{"formula": "BaSrZrTiO6", "sg": "Pmm2", "case": "+0.75% uniaxial strain along [001]", "xc": "vdW-DF-C09", "strain energy per atom [meV atom⁻¹]": 0.453, "uniaxial tensile stress (negative in compression) [GPa]": 1.414}
{"formula": "MgTiTa2O8", "sg": "P2", "xc": "MACE-MPA-0 (machine-learned potential)", "ΔH_f [eV/atom]": -3.07}
{"formula": "antifluorite Li2Te", "sg": "Fm-3m", "xc": "PBE", "average volume per atom [Å^3/atom]": 23.1, "measured": "volume 22.93 Å³/atom (diffraction)"}
{"formula": "NbO₂", "sg": "Fm-3m, No. 225", "xc": "AM05", "remark": "doubtful: it includes the strain energy of another functional's geometry", "structural energy difference relative to the C2/m form [meV atom⁻¹]": 195.7}
{"formula": "orthorhombic BaI₂", "case": "under uniaxial strain of +2.25% in the [100] direction", "xc": "PBE", "remark": "without LO-TO splitting", "maximum zone-center phonon frequency (no LO-TO splitting) [cm⁻¹]": 98}
{"formula": "CsGeI₃", "sg": "Pnma, No. 62", "xc": "LDA", "average volume per atom [Å^3/atom]": 37.8, "measured": "CsGeI3 (R3m): volume 42.79 Å³/atom (293 K, diffraction)"}
{"formula": "Se₄SnZr", "case": "sheet, -2.4% in-plane uniaxial strain perpendicular to the shortest lattice vector", "xc": "PBE", "a-axis lattice constant [Å]": 3.828, "length of lattice vector b [Å]": 6.613, "avg. NN distance r_NN [Å]": 2.718, "z_max − z_min of the atomic positions [Å]": 3.222, "min. Sn–1NN distance [Å]": 2.729, "longest Sn bond length in the first coordination shell [Å]": 2.786}
{"formula": "La2Co2O3Se2", "sg": "I4/mmm", "case": "spins ferromagnetic", "xc": "HSE06", "maximum site-projected spin moment [μB]": 2.599, "measured": "La2Co2O3Se2 (I4/mmm): ordered moment 3.53 μB (for Co, neutron powder diffraction)"}
{"formula": "FeMnO₆Pb₂", "sg": "P4/mmm, No. 123", "xc": "PBE", "magnetization M [μB/atom]": 0.65}
{"formula": "AgCr₂K₃O₈", "sg": "P-3m1, No. 164", "xc": "PBE+U", "calculated VBM–CBM gap [eV]": 2.56}
{"formula": "Cd2SSe", "sg": "P3m1", "xc": "PBE+D3(BJ)", "ΔE relative to the Pmc21 configuration [meV atom⁻¹]": 3.833}
{"formula": "A15 GaNb₃", "sg": "Pm-3n, No. 223", "xc": "TPSS", "electronic DOS in a window of about ±0.2 eV centered on the Fermi energy [states/eV per atom]": 1.528}
{"formula": "Na3Cl2Br", "sg": "I4/mmm", "case": "+2% biaxial strain in the (110) plane", "xc": "PBEsol", "calculated VBM–CBM gap [eV]": 4.45}
{"formula": "AuNa₂", "sg": "I4/mcm, No. 140", "xc": "r2SCAN", "average volume per atom [Å^3/atom]": 24.9, "measured": "volume 25.31 Å³/atom (diffraction)"}
{"formula": "ordered Cd₀.₅Hg₀.₅Te", "sg": "P3m1, No. 156", "case": "under biaxial strain of +0.5% in the (0001) plane", "xc": "LDA", "remark": "without LO-TO splitting", "maximum zone-center phonon frequency (no LO-TO splitting) [cm⁻¹]": 150}
{"formula": "SiBr3", "sg": "C2/m", "xc": "SevenNet-l3i5+D3(BJ) (machine-learned potential)", "remark": "without LO-TO splitting", "maximum zone-center phonon frequency (no LO-TO splitting) [cm⁻¹]": 537}
{"formula": "ordered ZnS₀.₄Se₀.₄Te₀.₂", "sg": "I-4m2, No. 119", "xc": "LDA", "c33 [GPa]": 96.51, "c44 [GPa]": 42.56, "ν (Hill average)": 0.309, "longitudinal sound velocity v_l (polycrystalline) [km s⁻¹]": 4.705, "aggregate shear-wave velocity V_S [km s⁻¹]": 2.472, "Debye characteristic temperature from elastic data [K]": 295.8}
{"formula": "ordered W₀.₅Mo₀.₅O₃", "case": "sheet, -3% equibiaxial in-plane strain", "xc": "PBE", "mean normal membrane stress (tension positive) [N/m]": -7.637}
{"formula": "Co₇Ge₆Hf₄", "sg": "Im-3m, No. 229", "xc": "TPSS", "electronic DOS in a window of about ±0.4 eV centered on the Fermi energy [states/eV per atom]": 0.453}
{"formula": "Co₃IrSi₄", "sg": "R3, No. 146", "xc": "PBEsol", "average volume per atom [Å^3/atom]": 11.3}
{"formula": "NbTaC2", "sg": "R-3m", "xc": "PBEsol", "average volume per atom [Å^3/atom]": 11.0}
{"formula": "As₄Li₇Ta", "sg": "C2/c, No. 15", "xc": "rSCAN", "CBM effective mass [m₀]": 0.70}
{"formula": "C₂SiTi", "sg": "P3m1, No. 156", "xc": "r2SCAN", "average volume per atom [Å^3/atom]": 11.7}
{"formula": "ordered Mg₀.₅Zn₀.₅Cl₂", "sg": "C2/m, No. 12", "case": "under biaxial strain of +1.2% in the (100) plane", "xc": "PBE+D3(BJ)", "remark": "doubtful", "directional harmonic mean hole mass ⟨1/m_h*⟩⁻¹ [m₀]": 1.814}